Calculated properties

At the PBEsol level, ordered Ge₀.₅Sn₀.₅Ta₂C₂ in P3m1 shows a volume per atom of 15.6 Å³/atom.
According to r2SCAN, TiMo in Cmmm has a volume per atom of 15.9 Å³/atom.
At the PBE level, InBAl₂N₄ in P4̄2m shows a volume per atom of 10.5 Å³/atom.
At the PET-OMAD-S (machine-learned potential) level, ordered In₁.₅Ga₁.₅N₂As in P3m1 (biaxial ε_∥ = -1%, (101̄0) plane) shows a volume per atom of 16.8 Å³/atom.
According to rev-vdW-DF2, fluorite CaF₂ (biaxial ε_∥ = -1.2%, (001) plane) has a volume per atom of 13.5 Å³/atom. In the lab, unstrained CaF2 (Fm-3m) shows a volume of 13.59 Å³/atom (diffraction).
At the r2SCAN level, ordered In₀.₅Al₀.₅N in P3m1 shows a volume per atom of 12.9 Å³/atom.
According to MACE-MPA-0 (machine-learned potential), orthorhombic tridymite (SiO₂) in C222₁ (uniaxial strain ∥ [100]: -1%) has a volume per atom of 15.6 Å³/atom. When unstrained SiO2 (C2221) is measured, the volume is 15.08 Å³/atom (diffraction).
According to PBE+U, SrAgCrF₇ in C2 has a volume per atom of 14.9 Å³/atom.
According to SCAN, SrH₂ in Fm3̄m has a volume per atom of 16.7 Å³/atom. In experiments on SrH2 (Pnma), the volume is 14.93 Å³/atom (293 K, diffraction).
According to r2SCAN, simple cubic As has a volume per atom of 19.8 Å³/atom. In the lab, As (R-3m) shows a volume of 21.30 Å³/atom (4 K, diffraction).
According to PBEsol, NbSi4C3Ge2 in P3m1 has a volume per atom of 13.7 Å³/atom.
At the PET-OMat-S (machine-learned potential) level, ZrWMnOs in I4̄m2 shows a volume per atom of 15.6 Å³/atom.